HSE06+D3(BJ) gives an ultrathin sheet of Pd2GeO6 (C2/m, #12) (1-layer-thick film) an E_vac − E_VBM of 9.42 eV. DFT (LDA) predicts that the (10-10) surface of Fr2ThI6 (P-3m1, #164) (14.5 Å thick film) has an E_vac − E_VBM of 5.82 eV. HISS+SOC gives the (10-11) surface of ilmenite-type CaSnO3 (4.5 Å thick film) an E_vac − E_VBM of 6.09 eV. In experiments on CaSnO3 (Pnma), the ionisation energy is 8.305 eV (film, 12 nm, in situ UPS). DFT-HSE06 predicts that the (110) surface of CdF2 (P42/mnm) (10.8 Å film) has an E_vac − E_VBM of 9.22 eV. Experiment gives CdF2 (Fm-3m) an ionisation energy of 11.7 eV (photoemission threshold, Ar-sputtered and annealed surface, UPS). DFT-HSE06 gives the (010) surface of Rb2WF4Cl2 (C2/m) (6.2 Å film) (remark: doubtful: this k-mesh is coarse for a metal) an E_vac − E_VBM of 3.55 eV. rVV10 gives a sheet of PoHgSe2 (C2/m) (3 layers) an E_vac − E_VBM of 4.99 eV. HISS predicts that the (110) surface of Rb2KRhF6 (Fm-3m) (12.6 Å film) has an E_vac − E_VBM of 7.00 eV. DFT-r2SCAN predicts that the (110) surface of NbCoGe (F-43m) (10.0 Å film) has an E_vac − E_VBM of 4.29 eV. rev-vdW-DF2 gives an ultrathin sheet of TlCdFBr2 (P21/m, #11) (2L) an E_vac − E_VBM of 6.71 eV. r2SCAN+rVV10 gives the (100) surface of PbClI (P4/nmm, #129) (14.2 Å thick film) an E_vac − E_VBM of 6.60 eV. DFT-PBEsol gives the (001) surface of InNbO4 (P2/c) (10.3 Å film) an E_vac − E_VBM of 6.78 eV. HSE03 predicts that the (11-20) surface of TlAsTe2 (R3m, #160) (4.2 Å thick film) has an E_vac − E_VBM of 5.17 eV.